PET-OMAD-S (machine-learned potential) gives ordered Cd0.5Hg0.5AsP [C2, monoclinic] (m/n superlattice, m = 1, n = 1) a volume of 23.4 Å³ per atom.

SCAN+rVV10 gives Zr2C (dizirconium carbide) [P-3m1, trigonal] a volume of 17.3 Å³ per atom.

r2SCAN predicts that Br2F4HfRb2 [C2/m, monoclinic] has a volume of 24.5 Å³ per atom.

MACE-MPA-0 (machine-learned potential) gives Mo2Fe3Co2Ni3 [Pm] (1 + 1 superlattice) a volume of 11.9 Å³ per atom.

PET-OMAD-S (machine-learned potential) gives ordered MgCd2Al0.5Ga0.5 [C2/m, monoclinic] (m/n superlattice, m = 2, n = 2) a volume of 20.1 Å³ per atom.

MACE-MPA-0+D3(BJ) (machine-learned potential) predicts that ordered MgSn0.5Ge0.5O3 [Amm2, orthorhombic] (m/n superlattice, m = 2, n = 2) has a volume of 10.1 Å³ per atom.

r2SCAN+rVV10 predicts that Cr3Mo3Ge2 [R-3] (2 + 2 superlattice) has a volume of 13.4 Å³ per atom.

SevenNet-0 (machine-learned potential) gives CsO2Sc [R-3m, rhombohedral] a volume of 16.6 Å³ per atom.

r2SCAN gives Pd6AlIn [Fm-3m] (1 + 1 superlattice) a volume of 15.3 Å³ per atom.

PBEsol gives Nb2PtV2 [P2/m, monoclinic] (m/n superlattice, m = 1, n = 1) a volume of 15.2 Å³ per atom.

MACE-MPA-0 (machine-learned potential) predicts that Hf4SnZn [P4/nmm, tetragonal] (m/n superlattice, m = 2, n = 2) has a volume of 20.9 Å³ per atom.

SevenNet-l3i5 (machine-learned potential) predicts that Ni3C (trinickel carbide) [P6_322, hexagonal] has a volume of 9.9 Å³ per atom.

r2SCAN predicts that ordered Sr0.5Ca0.5Mg2InO [P4/mmm, tetragonal] (m/n superlattice, m = 1, n = 1) has a volume of 19.6 Å³ per atom.

MACE-MPA-0 (machine-learned potential) predicts that Sr6SnSiO2 [P4/mmm] (2 + 2 superlattice) has a volume of 26.6 Å³ per atom.

MACE-MPA-0 (machine-learned potential) predicts that ordered Mo0.5W0.5Pt2Pd2 [P2/m, monoclinic] (m/n superlattice, m = 1, n = 1) has a volume of 15.3 Å³ per atom.

MACE-MPA-0 (machine-learned potential) predicts that AsB2P [P-4m2, tetragonal] (m/n superlattice, m = 3, n = 3) has a volume of 12.7 Å³ per atom.

r2SCAN predicts that Co3Ni3Pt2 [Pmmm, orthorhombic] (m/n superlattice, m = 1, n = 1) has a volume of 12.0 Å³ per atom.

SevenNet-0 (machine-learned potential) gives ordered InP0.5As0.25Sb0.25 [I-4, tetragonal] a volume of 29.5 Å³ per atom.

Stillinger-Weber (force field) predicts that ordered CdS0.25Se0.25Te0.5 [I-4, tetragonal] has a volume of 29.9 Å³ per atom.

r2SCAN gives ordered Ba0.75Sr0.25CaSi [Pm, monoclinic] a volume of 32.4 Å³ per atom.

HSE06 gives PdRu [P-3m1] (2 + 2 superlattice) a volume of 14.0 Å³ per atom.

Experiment gives Cu3Sn (Pmmn) a volume of 14.05 Å³/atom (diffraction). PET-OMat-S (machine-learned potential) predicts that ε-Cu3Sn [Pmmn, orthorhombic] has a volume of 14.5 Å³ per atom.

PBEsol gives Fe3WZr2 [R-3m, rhombohedral] a volume of 14.6 Å³ per atom.

PBEsol predicts that Cr3Mo3Si2 [R-3, rhombohedral] (m/n superlattice, m = 2, n = 2) has a volume of 12.8 Å³ per atom.